r2SCAN+rVV10 predicts that the (101) facet of Ca2CdSb2 (calcium cadmium antimonide) (space group Pnma, orthorhombic) has a surface energy per unit area of 0.63 J/m2.
r2SCAN+rVV10 predicts that Ta4MoC4 (tantalum molybdenum carbide) (space group I4/m, tetragonal) has a ΔHf of -0.64 eV atom⁻¹.
DFT (PBEsol) predicts that D019 Fe3Ge (space group P6_3/mmc, hexagonal) has an average transport spin polarization P (phonon scattering only) of 55 %, a phonon-limited current spin polarization P, maximized over direction of 65 %, an unsigned mean current spin polarisation with phonon scattering alone of 55 % and a lowest principal resistivity ρ_min at 300 K (phonon scattering only) of 10.98 uOhm cm.
r2SCAN meta-GGA predicts that Y3AlC (yttrium aluminum carbide) (space group Pm-3m, cubic) (non-spin-polarized) has a density ρ of 4.35 g/cm³, a cohesion energy of 5.26 eV atom⁻¹ and an electronic DOS g(EF) of 0.09 per eV per atom.
DFT (PBEsol) predicts that WC-type ZrSe has a volume per atom of 19.4 Å^3/atom.
linear response in r2SCAN gives ScMgNb (space group P4/nmm) (spin-orbit: if heavy) an electron-phonon mass enhancement parameter λ of 0.48.
Ziman's formula (on r2SCAN's electron-phonon coupling, with PBEsol's spin-orbit correction) gives LaPt3Si (lanthanum platinum silicide) (space group P4mm, tetragonal) a temperature coefficient of the phonon-limited resistivity at 300 K (r2SCAN, with any spin-orbit correction) of 0.355 % per K.
r2SCAN meta-GGA gives La2HgS4 (lanthanum mercury sulfide) (space group C2/m, monoclinic) a lattice thermal conductivity along the most conductive direction at 300 K (BTE, r2SCAN) of 3.20 W m⁻¹ K⁻¹.
r2SCAN meta-GGA predicts that melilite-type MgBa2Ge2O7 has a volume per atom of 16.3 Å^3/atom.
r2SCAN meta-GGA gives the (112) surface of Mg5NiPt6 (space group Immm) a surface energy per unit area of 1.69 J/m2.
Boltzmann equation in r2SCAN+U gives potassium chromite (space group P6_3/mmc, hexagonal) a relative contribution of phonon coherences to the lattice thermal conductivity at 300 K (BTE, r2SCAN+U) of 0.58 % and an average frequency-normalised phonon broadening at 300 K from r2SCAN+U Boltzmann transport calculations of 0.79 %.
r2SCAN meta-GGA predicts that the (110) surface of antiperovskite Mn3InN (space group Pm-3m) has an electron work function of 3.88 eV.
r2SCAN meta-GGA gives the yttrium borate (310) surface (space group Cmcm, orthorhombic) a surface energy per unit area of 0.91 J/m2.
Meep, on r2SCAN predicts that ruthenium trioxide (space group P6_322, hexagonal) has a WGP ER (λ = 365 nm) of 18.1 dB and a wire grid polarizer transmission (365 nm) of 64 %.
TASK gives Li2HfN2 (space group P-3m1) a calculated Eg^dir − Eg (TASK) of 0.88 eV.
r2SCAN+U predicts that Co3P4O14 (space group P2_1/c, monoclinic) has a maximum magnetic moment on an individual atom of 3.04 μB, a magnetization of 0.00 T and an energy of the lowest non-ferromagnetic order relative to the ferromagnetic state of -10 meV per magnetic atom.
r2SCAN+rVV10 gives GeSb2Te4 (space group R3m) a volume per atom of 31.1 Å^3/atom.
HSE06, intrinsic part, bands filled at 300 K predicts that ScTa4C4 (scandium tantalum carbide) (space group I4/m, tetragonal) has an intrinsic spin Hall conductivity calculated with HSE06 of -589 ħ/e S/cm and an unconventional spin Hall conductivity (HSE06, spin polarisation along the spin flow) of 319 ħ/e S/cm.
TASK gives CaTi2O5 (calcium titanium oxide) (space group Cmcm, orthorhombic) a calculated Eg^dir − Eg (TASK) of 0.05 eV.
r2SCAN meta-GGA predicts that the (01-12) surface of Zn2ScSbO6 (space group R3) (remark: may be polar) has a surface energy per unit area of 1.53 J/m2.
r2SCAN+rVV10 predicts that In2O5P (space group P-1, triclinic) has a volume per atom of 12.3 Å^3/atom. When it is measured, the volume is 12.28 Å³/atom (diffraction).
r2SCAN meta-GGA predicts that Y3GaO6 (yttrium gallium oxide) (space group Cmc2_1, orthorhombic) has a maximum electromechanical coupling coefficient k_t² of 0.3 %, a highest longitudinal piezoelectric charge constant of 2.3 pC/N, a largest e33 over all crystal orientations of 0.27 C m⁻², a maximum e31,f of 0.35 C m⁻², a maximum longitudinal piezoelectric voltage coefficient of 19.2 mV m/N and a highest thin-film figure of merit for energy harvesting (e31,f²/ε) of 1.0 GPa.
r2SCAN meta-GGA gives Gd3ONSe2 (space group C2/m, monoclinic) a ΔHf of -2.51 eV atom⁻¹.
r2SCAN meta-GGA gives the (10-11) surface of TbPd2Cu3 (space group P6/mmm) a surface energy per unit area of 1.62 J/m2.